Cd4STe3 (Pm) by PBE → volume per atom 33.0 Å³/atom
HgGa2Te4 (I-42m) by r2SCAN → mass per unit volume 6.225 g/cm^3, mean nearest-neighbour distance 2.683 Å, a 5.992 Å, c 12.64 Å, mean bond length at the Ga site for 4-fold coordination 2.658 Å; vs experiment: a = 6.025, c = 12.037 Å (β); HgGa2Te4 (I-4): density 6.42 g/cm³ (direct experimental density, not x-ray)
Ru2CoNi (Pmmm) by MACE-MPA-0 (machine-learned potential) (remark: without LO-TO splitting) → highest optical phonon frequency at Γ 214 cm^-1
WC-type NbN (P-6m2), Ta substituting for Nb, 12.5% Ta by PBE → a 2.959 Å, c 2.884 Å, avg. dopant–NN distance (6 neighbors) 2.226 Å, per-atom volume change ΔV/V0 0.031 %
trigonal Al3Cu2 (P-3m1, No. 164) by PBE → near-Fermi-level density of states (DOS, window half-width ≈ 0.2 eV) 0.285 states/eV per atom
BiAgSeTe (R3m), neutral Te vacancy, 28-atom cell, from the pure elements by PBE → formation energy 1.16 eV
trigonal Al2CaSi2 (P-3m1, No. 164) by PBE → near-Fermi-level density of states (DOS, window half-width ≈ 0.4 eV) 0.128 states/eV per atom
AgBiS2 (R-3m), (11-20) surface, 8.0 Å film by PBE → electron affinity (EA) 3.84 eV
trigonal Mg2O3Zn (P-3m1, No. 164), (11-20) face, 6.0 Å thick by PBE+D3 (remark: doubtful: it includes the strain energy of another functional's geometry) → surface energy σ 2.28 J/m2
triclinic Pb2SeTe (P-1, No. 2), neutral vacant Pb site (next to 2 Se and 4 Te), simulation box of 24 atoms by LDA → calculated width of the largest electronic gap close to EF 0.392 eV, calculated E_LUMO − E_HOMO 0.000 eV; vs experiment: undoped PbSe0.5Te0.5 (alloy, Fm-3m): band gap 0.3 eV (300 K, optical gap)
GeSi2C2Sn (P3m1) by PET-OMat-S (machine-learned potential) → ΔHf 0.39 eV per atom
AlCu, (100)-cut slab, ~9 Å thick by PBEsol → WF 4.09 eV
monoclinic C6Ti5V (C2/m, No. 12) by r2SCAN → near-Fermi-level density of states (DOS, window half-width ≈ 0.4 eV) 0.224 states/eV per atom
monoclinic Ge2SSe3 (C2, No. 5), substitutional P on the Se site (site 1 of 2), +2% biaxial strain in the (100) plane ({001} in the parent tetragonal cell), 1/18 doping by HSE06@PBE → calculated E_LUMO − E_HOMO 1.446 eV, net magnetic moment of the simulation cell (spin only) 1 μB, maximum local spin moment 0.283 μB
orthorhombic Al4AuCu (Cmme, No. 67), (110) face, 6.6 Å thick by r2SCAN → WF 4.60 eV
rock-salt hafnium carbide by PBEsol → volume per atom 12.2 Å³/atom
trigonal GaInNSb (P3m1, No. 156), substitutional Sn on the Ga site, 11.1% Sn substitution by LDA → near-Fermi-level density of states (DOS, window half-width ≈ 0.4 eV) 0.225 states/eV per atom
TaMo (Cmmm), (010) surface, 7.0 Å film by LDA (remark: doubtful: it includes the strain energy of another functional's geometry) → surface energy σ 3.20 J/m2
monoclinic Ag10Cu2SbSn3 (Pm, No. 6), neutral vacant Ag site (site 6 of 10), simulation box of 32 atoms by revPBE → near-Fermi-level density of states (DOS, window half-width ≈ 0.4 eV) 0.283 states/eV per atom
tetragonal potassium pentafluoroaluminate (K2AlF5) (P4/mmm, No. 123) by PBE+D3(BJ) → volume per atom 16.6 Å³/atom; vs experiment: volume 16.45 Å³/atom (diffraction)
trigonal Hf3S5Te5Zr2 (P3m1, No. 156) by PBE+D3(BJ) → near-Fermi-level density of states (DOS, window half-width ≈ 0.4 eV) 0.262 states/eV per atom
magnesium alanate (MgAl2H8), ultrathin sheet by r2SCAN → E_vac − E_VBM 8.17 eV
calcite-type cadmium carbonate by SevenNet-0 (machine-learned potential) → volume per atom 12.0 Å³/atom; vs experiment: volume 11.39 Å³/atom (diffraction)
trigonal F12GeSnTl4 (P-3m1, No. 164), neutral Cu in an interstitial position, pure-element reservoirs, 36-atom supercell by LDA → formation energy 3.31 eV